{"compound": "Al2ScYN4", "space_group": "C2/m, #12", "method": "DFT (PBEsol)", "V/N [Å³ per atom]": 10.6}
{"compound": "TiCdPAs", "space_group": "R3m, #160", "system": "biaxially strained by -1% in the (0001) plane", "method": "DFT (PBEsol)", "lowest optical-branch frequency at the BZ center (negative for an imaginary mode) [cm-1]": 47.29}
{"compound": "Co3Cu3Sn2", "space_group": "Pmm2", "method": "DFT (PBEsol)", "lattice parameter along the a axis [Å]": 4.244, "lattice parameter b [Å]": 5.334, "unit cell dimension c [Å]": 4.559, "mass density [g cm⁻³]": 9.732, "average distance from each atom to its closest neighbor [Å]": 2.550}
{"compound": "Ta2O5", "space_group": "Cmmm", "method": "DFT (PBE)", "calculated minimum direct band gap [eV]": 2.866, "observed": "Ta2O5 (Amm2): band gap 4.0 eV (powder, diffuse reflectance)"}
{"compound": "InTe", "space_group": "P63/mmc", "method": "DFT-LDA", "lowest optical-branch frequency at the BZ center (negative for an imaginary mode) [cm-1]": 19.07}
{"compound": "Si2CN4", "space_group": "Aea2, #41", "system": "biaxially strained by +2% in the (001) plane", "method": "DFT (PBE)", "V/N [Å³ per atom]": 13.9}
{"compound": "Zr2HfN3", "space_group": "P21/m, #11", "system": "+1.5% [100] uniaxial strain", "method": "PET-OMat-S (machine-learned potential)", "V/N [Å³ per atom]": 12.1}
{"compound": "Al4RhNi2Co", "space_group": "Pmmm, #47", "method": "SevenNet-l3i5 (machine-learned potential)", "remark": "without LO-TO splitting", "highest Γ-point phonon frequency [cm-1]": 355}
{"compound": "ReMo3S6Se2", "space_group": "Cm, #8", "method": "rVV10", "V/N [Å³ per atom]": 19.2}
{"compound": "ordered InP0.5As0.5", "space_group": "P213, #198", "method": "GFN1-xTB (tight binding)", "V/N [Å³ per atom]": 23.7}
{"compound": "TiTa", "space_group": "Cmmm", "method": "DFT (PBEsol)", "DOS(EF) [states/eV per atom]": 1.771, "average Fermi velocity [10⁵ m/s]": 3.571}
{"compound": "ordered Zr0.25Ti0.75Si", "space_group": "Pm, #6", "method": "DFT (PBEsol)", "electronic DOS in a window of about ±0.2 eV centered on the Fermi energy [states/eV per atom]": 0.307}
{"compound": "Ru", "method": "GFN1-xTB (tight binding)", "B0 [GPa]": 215, "observed": "bulk modulus 320.8 GPa (298 K, isothermal)"}
{"compound": "ordered GaP0.875As0.125", "space_group": "R3, #146", "method": "MACE-MPA-0 (machine-learned potential)", "V/N [Å³ per atom]": 19.8}
{"compound": "ordered In0.5Al0.5N", "space_group": "R3m, #160", "system": "-1.6% [0001] uniaxial strain", "method": "DFT (PBEsol)", "calculated band gap Eg [eV]": 0.54, "observed": "In0.5Al0.5N (alloy, wurtzite, P63mc): optical gap 2.56 eV (film, sputtered on sapphire, degenerate n-type 10^20-10^21 cm-3, Burstein-Moss shifted)"}
{"compound": "In2YN3", "space_group": "P-3m1, #164", "method": "WC", "elastic Debye temperature θD [K]": 503.9}